Computed values

| Formula | Symmetry | System | Functional | Remark | Result | experiment |
|---|---|---|---|---|---|---|
| CrAlO3 | R3c | - | PBE+U | - | maximum local spin moment 3.023 μB | - |
| Co5Li2Si4O14 | P-1 | - | r2SCAN | - | maximum local spin moment 2.710 μB | - |
| Mn3NbP4O16 | Pm | - | PBE+U | - | maximum local spin moment 4.620 μB | - |
| H12CuSnN2O6 | P-1 | -3% biaxial strain parallel to (100) | HSE06 | - | maximum local spin moment 0.710 μB | - |
| NaCrO2 (sodium chromite) | C2/m | under biaxial strain of -4.5% in the (001) plane, other dimensions fixed | LDA | - | maximum local spin moment 2.737 μB | - |
| WNi6Ba4O16 | I-4m2 | - | PBE+U | - | maximum local spin moment 2.040 μB | - |
| ZnNi2KF7 | Imma | - | r2SCAN | - | maximum local spin moment 1.760 μB | - |
| Ce2NAs | P3m1 | - | PBE0 | - | maximum local spin moment 0.943 μB | - |
| CoLiNaO2 | P21/c | - | r2SCAN | - | maximum local spin moment 2.520 μB | - |
| Mn2Co2V2O9 | P-3c1 | - | r2SCAN | - | maximum local spin moment 4.380 μB | - |
| CuRh2O4 | Fd-3m | +1% biaxial strain in the (001) plane | revPBE | - | maximum local spin moment 0.001 μB | CuRh2O4 (I41/amd): ordered moment = 0.56 μB (for Cu, reduced by quantum fluctuations, at 4 K, by neutron diffraction, on a powder) |
| TaVLiO4 | P4322 | - | r2SCAN | - | maximum local spin moment 2.550 μB | - |
| MnTl2NaF6 | I4/mmm | - | r2SCAN | - | maximum local spin moment 3.730 μB | - |
| CdCl2-type cobalt(II) chloride | - | +1.6% [11-20] uniaxial strain | B3LYP | - | maximum local spin moment 2.645 μB | unstrained CoCl2 (rhombohedral, R-3m): ordered moment = 3.1 μB (for Co, neutron diffraction) |
| Mn2FeAgO6 | R3 | - | HSE06 | - | maximum local spin moment 3.895 μB | - |
| Li3FeNi2O6 | C2/m | - | r2SCAN | - | maximum local spin moment 4.020 μB | - |
| VTaO4 | Cmmm | lattice fixed to that of TaNbO4 | HSE06 | - | maximum local spin moment 1.896 μB | - |
| RbFeCl4 (rubidium tetrachloroferrate(III)) | P4/mmm | - | PBEsol | doubtful | maximum local spin moment 3.567 μB | - |
| FePt3Ni2 | Pmmm | - | PBEsol | - | maximum local spin moment 3.040 μB | - |
| AuGd3B4 | Immm | - | PBE+U | - | maximum local spin moment 6.960 μB | - |
| MoVSnSe6 | P3m1 | - | r²SCAN+rVV10 | - | maximum local spin moment 1.478 μB | - |
| Nb4Co2Rb2O13 | C2/m | - | r2SCAN | - | maximum local spin moment 2.690 μB | - |
| Cr4AlCuS8 | F-43m | - | PBEsol | - | maximum local spin moment 2.950 μB | ordered moment = 2.2 μB (for Cr, 2 K, powder neutron diffraction) |
| NiKNaF4 | I4mm | +1.2% biaxial strain parallel to (001) | PBEsol | - | maximum local spin moment 1.693 μB; strain energy E_s 1.036 meV atom⁻¹; average in-plane stress (tensile positive) 1.393 GPa | - |
| TaV3Cu2O8 | R-3m | - | PBE+U | - | maximum local spin moment 1.900 μB | - |
| ZnNi3Cr2 | P4/mmm | - | vdW-DF2 | doubtful | maximum local spin moment 0.272 μB | - |
| Fe2OSe | Cmmm | - | HSE06 | - | maximum local spin moment 3.133 μB | - |
| Mn2CoWO6 | R3 | - | PBE+U | - | maximum local spin moment 4.600 μB | - |
| GaInFeO4 | R3m | - | HSE06 | not the ground state | maximum local spin moment 3.623 μB | - |
| Co4NbTa | P-6m2 | AFM, alternating (11-20) planes | PBE | doubtful | maximum local spin moment 0.000 μB | - |
| MnSe (manganese(II) selenide) | I-4m2 | -2% biaxial strain parallel to (110) | PBE | - | maximum local spin moment 4.000 μB; strain energy E_s 2.570 meV atom⁻¹; average in-plane stress (tensile positive) -0.803 GPa | - |
| Li3CuF6 | Pna21 | - | PBE | - | maximum local spin moment 1.068 μB | - |